1. BiSbSTe<sub>2</sub> (R3m, no. 160), 2D form, number of layers: 3: r2SCAN+D3(BJ) (remark: doubtful) E<sub>vac</sub> − E<sub>VBM</sub> 3.96 eV
2. WSSe (P-3m1), sheet, 1 layer: DFT-LDA (remark: doubtful) E<sub>vac</sub> − E<sub>VBM</sub> 6.03 eV
3. Si<sub>5</sub>C<sub>3</sub>Ge<sub>2</sub> (C2, no. 5), (100) facet, d<sub>slab</sub> = 7.6 Å: DFT (PBE) (remark: doubtful: the cells may differ in a second way, such as a distortion that only some of them made, so their differences needn't come from the stated change) E<sub>vac</sub> − E<sub>VBM</sub> 4.34 eV
4. SrCu<sub>2</sub>O<sub>3</sub> (Pmmn, no. 59), (100) facet, d<sub>slab</sub> = 4.0 Å: r2SCAN meta-GGA E<sub>vac</sub> − E<sub>VBM</sub> 4.48 eV
5. GeSi<sub>3</sub> (Fmm2, no. 42), (100) facet, slab thickness 9.7 Å, H-passivated: DFT-LDA E<sub>vac</sub> − E<sub>VBM</sub> 4.51 eV
6. w-aluminum nitride, (10-10) facet, d<sub>slab</sub> = 5.4 Å: DFT-LDA E<sub>vac</sub> − E<sub>VBM</sub> 5.93 eV [measured: AlN (P63mc): ionisation energy 9.5 eV (air-exposed epitaxial film, unchanged after sputter and anneal, synchrotron ARUPS)]
7. wurtzite copper(I) hydride, (10-10) facet, d<sub>slab</sub> = 7.3 Å: DFT (PBE) E<sub>vac</sub> − E<sub>VBM</sub> 4.43 eV
8. CuInPI (R3m, no. 160), (11-20) facet, d<sub>slab</sub> = 18.6 Å: DFT (PBEsol) E<sub>vac</sub> − E<sub>VBM</sub> 4.69 eV
9. CsKSiF<sub>6</sub> (F-43m, no. 216), (110) facet, d<sub>slab</sub> = 9.1 Å: DFT-LDA E<sub>vac</sub> − E<sub>VBM</sub> 8.13 eV
10. zinc-blende ZnSe (F-43m, no. 216), (110) facet, d<sub>slab</sub> = 16.2 Å: HSE06 hybrid DFT E<sub>vac</sub> − E<sub>VBM</sub> 6.33 eV [measured: ionisation energy 6.82 eV ((110) face)]
11. tetragonal AIS, (110) facet, d<sub>slab</sub> = 4.2 Å: DFT-LDA E<sub>vac</sub> − E<sub>VBM</sub> 6.23 eV
12. AgCoO2 (R-3m), (11-20) surface, 5.7 Å film: DFT-LDA E<sub>vac</sub> − E<sub>VBM</sub> 4.81 eV
13. HfGeO4 (Cmmm), (100) surface, 13.1 Å film: DFT (PBEsol) E<sub>vac</sub> − E<sub>VBM</sub> 7.91 eV
14. CdI2-type platinum(IV) oxide, 2D form, number of layers: 4: HSE06@PBE E<sub>vac</sub> − E<sub>VBM</sub> 8.03 eV
15. GaAl<sub>2</sub>PAs<sub>2</sub> (P3m1, no. 156), (11-20) facet, d<sub>slab</sub> = 4.0 Å: HSE06@PBE E<sub>vac</sub> − E<sub>VBM</sub> 6.02 eV
16. gamma-indium monoselenide, 2D form, number of layers: 2: PBE+D3(BJ) E<sub>vac</sub> − E<sub>VBM</sub> 5.63 eV
17. columbite titania, (001) facet, d<sub>slab</sub> = 7.3 Å: LDA+U E<sub>vac</sub> − E<sub>VBM</sub> 6.68 eV [measured: TiO2 (P42/mnm): ionisation energy 7.57 eV (single crystal, (001) face, UPS work function plus XPS valence-band edge)]
18. germanium(IV) sulfide (P4<sub>2</sub>/nmc, no. 137), 2D form, 1 ML: HSE06@PBE E<sub>vac</sub> − E<sub>VBM</sub> 6.32 eV
19. InAlPAs (R3m, no. 160), (11-20) facet, d<sub>slab</sub> = 10.1 Å: DFT-LDA E<sub>vac</sub> − E<sub>VBM</sub> 5.38 eV
20. gallium antimonide-I, (110) facet, d<sub>slab</sub> = 4.3 Å: HSE06 hybrid DFT E<sub>vac</sub> − E<sub>VBM</sub> 5.21 eV [measured: ionisation energy 4.76 eV (single crystal, (110) face, photoelectric threshold)]
21. InGaSeTe, neutral Se on the Te site in a sheet, 36-atom supercell: HSE06@PBE (remark: doubtful) E<sub>vac</sub> − E<sub>VBM</sub> 5.32 eV
22. tetragonal double perovskite Sr<sub>2</sub>GaSbO<sub>6</sub>, (100) facet, d<sub>slab</sub> = 5.5 Å: r2SCAN+D3(BJ) E<sub>vac</sub> − E<sub>VBM</sub> 5.44 eV
23. Sn<sub>2</sub>SSe (Pmc2<sub>1</sub>, no. 26), 2D form, number of layers: 2: DFT-LDA (remark: doubtful) E<sub>vac</sub> − E<sub>VBM</sub> 4.71 eV
24. Ge<sub>4</sub>Se<sub>3</sub>S, 2D form: revPBE E<sub>vac</sub> − E<sub>VBM</sub> 4.49 eV
25. Ge5Si2C (P3m1), (11-20) surface, 9.4 Å film: DFT (PBEsol) E<sub>vac</sub> − E<sub>VBM</sub> 4.74 eV
26. Li<sub>9</sub>Bi<sub>2</sub>Sb (Immm, no. 71), (001) facet, d<sub>slab</sub> = 14.0 Å: r2SCAN meta-GGA E<sub>vac</sub> − E<sub>VBM</sub> 3.99 eV
27. SnGeO<sub>4</sub> (P2/c, no. 13), (001) facet, d<sub>slab</sub> = 5.1 Å: DFT (PBE) E<sub>vac</sub> − E<sub>VBM</sub> 8.50 eV
28. MgSiSb<sub>2</sub> (Pna2<sub>1</sub>, no. 33), (010) facet, d<sub>slab</sub> = 13.5 Å: DFT (PBE) E<sub>vac</sub> − E<sub>VBM</sub> 4.86 eV
29. Al<sub>6</sub>SbP<sub>2</sub>As<sub>3</sub> (P31m, no. 157), (10-10) facet, d<sub>slab</sub> = 12.0 Å: PW91 E<sub>vac</sub> − E<sub>VBM</sub> 5.43 eV
30. Na<sub>3</sub>In<sub>2</sub>CoO<sub>6</sub> (C2/m, no. 12), (010) facet, d<sub>slab</sub> = 4.7 Å: r2SCAN meta-GGA E<sub>vac</sub> − E<sub>VBM</sub> 3.87 eV
31. GeSi<sub>2</sub> (C2/c, no. 15), (001) facet, slab thickness 16.2 Å, H-passivated: HSE06@PBE E<sub>vac</sub> − E<sub>VBM</sub> 4.73 eV
32. Ti<sub>2</sub>Cl<sub>3</sub>Br<sub>3</sub> (R3, no. 146), 2D form, 1 ML: r2SCAN+rVV10 (remark: doubtful) E<sub>vac</sub> − E<sub>VBM</sub> 5.65 eV